First-principles data

Task: estimate the RPBE result for nitratine (sodium nitrate).
Answer: calculated lowest direct bandgap 3.344 eV

Task: estimate the PBEsol result for cubic lanthanum stannate (La2Sn2O7) in Fd-3m.
Answer: atomic volume 13.9 Å3/atom

Task: estimate the PET-OMat-S (machine-learned potential) result for rhombohedral Ga5N4As in R3m (remark: without LO-TO splitting).
Answer: highest-frequency Γ mode without LO–TO splitting 645 1/cm

Q: What does RPBE give for BaZrSb6 in C2/m (+1.2% biaxial strain in the (001) plane) (remark: doubtful)?
A: The DOS within ~0.2 eV of EF is 0.270 states/eV per atom.

Task: estimate the PET-MAD-S 1.6 (machine-learned potential) result for orthorhombic ordered Hf0.5Ti0.5NbN2 in Pmm2.
Answer: GH 185.0 GPa, Hill Young's modulus EH 439.8 GPa, Hill-averaged Poisson ratio 0.189, vL (polycrystal) 7.248 km s⁻¹, polycrystalline shear wave velocity 4.490 km s⁻¹ and Debye temperature from elastic constants 671.2 K

Task: estimate the PBEsol result for a free-standing 2D crystal of ordered MoS1.5Se0.5 (remark: doubtful).
Answer: electron affinity χ 5.26 eV

Task: estimate the PBEsol result for Pb3SnRu2O9 in P4/mmm (+1.5% biaxial strain in the (110) plane, other dimensions held) (remark: doubtful).
Answer: energy relative to the unstrained structure 6.264 meV per atom

Task: estimate the PBEsol result for trigonal BaK2S2 in P-3m1 ([11-20] axis strained by +1%, remaining dimensions unchanged).
Answer: electron effective mass 0.32 m_e

Q: What does PBE give for SnGe3Si2N8 in Pm (+3% shear strain between [001] and [010]) (remark: doubtful)?
A: The directional harmonic mean hole mass ⟨1/mh*⟩⁻¹ is 1.569 m_e.

Task: estimate the HSE06 result for monoclinic ordered Mg0.5Cd0.5Cu2SiSe4 in Pm (+2% (001) biaxial strain).
Answer: calculated band gap 1.72 eV

Q: What does r²SCAN+D4 give for wurtzite cadmium sulphide in P63mc?
A: The total (electronic + ionic) dielectric constant is 8.8.
In experiments on it, the static permittivity is 8.7 (300 K).

Q: What does MACE-MPA-0 (machine-learned potential) give for tetragonal LaBiAl2O6 in I-42m (remark: without LO-TO splitting)?
A: The highest-frequency Γ mode without LO–TO splitting is 711 1/cm.

Task: estimate the PBEsol result for Ba3ReH7 in P63/mmc.
Answer: electron effective mass 2.08 m_e

Q: What does r2SCAN give for Ti3CoSi8 in Pm-3m (on the lattice of CoNi3Si8)?
A: The DOS within ~0.4 eV of EF is 0.509 states/eV per atom.

Q: What does LDA give for α-molybdenum ditelluride (at a pressure of 1 GPa)?
A: The atomic volume is 23.6 Å3/atom.
Measurements on MoTe2 (P63/mmc) at ambient pressure find a volume of 24.96 Å³/atom (diffraction).

Task: estimate the HSE06 result for HfSSe in P21/m.
Answer: calculated lowest direct bandgap 1.448 eV

Task: estimate the PBE+U result for tetragonal LaGdV2O6 in P4/mmm (at a pressure of 4 GPa) (remark: not the ground state).
Answer: calculated band gap 0.00 eV

Q: What does PBE+U give for triclinic Na2CrGe3O9 in P1?
A: The magnetic moment per atom is 0.13 Bohr magnetons per atom.

Q: What does PBEsol give for orthorhombic Si4CGe3 in Amm2 (uniaxial [010] strain of -1.6%)?
A: The lattice parameter along the a axis is 3.717 Å, the cell length b is 7.353 Å, the unit-cell edge length c is 10.60 Å, the ρ is 3.922 g/cm3, the mean distance to the closest neighbouring atom is 2.158 Å and the minimum first-shell coordination distance d_min of Si is 1.977 Å.

Q: What does WC give for ScInN2 in P3m1 (+1.5% biaxial strain in the (0001) plane)?
A: The calculated band gap is 1.26 eV.

Task: estimate the LDA result for Mn2SeTe in R3m (no spin) (remark: doubtful: it includes the strain energy of another functional's geometry).
Answer: energy relative to the FM-initialized state 423.0 meV per Mn atom

Task: estimate the PBE result for orthorhombic Sr2LaNbO6 in Amm2.
Answer: electron effective mass 0.57 m_e

Q: What does PET-MAD-S 1.6 (machine-learned potential) give for monoclinic ordered Ge0.5Si0.5O2 in Cc (+1% (100) biaxial strain)?
A: The atomic volume is 15.0 Å3/atom.

Q: What does PBE+D3(BJ) give for trigonal ordered Hf0.5Zr0.5S0.5Se1.5 in P3m1 (-0.75% (0001) biaxial strain)?
A: The minimum optical phonon frequency ω_min at the Γ point (imaginary modes negative) is 27.62 1/cm.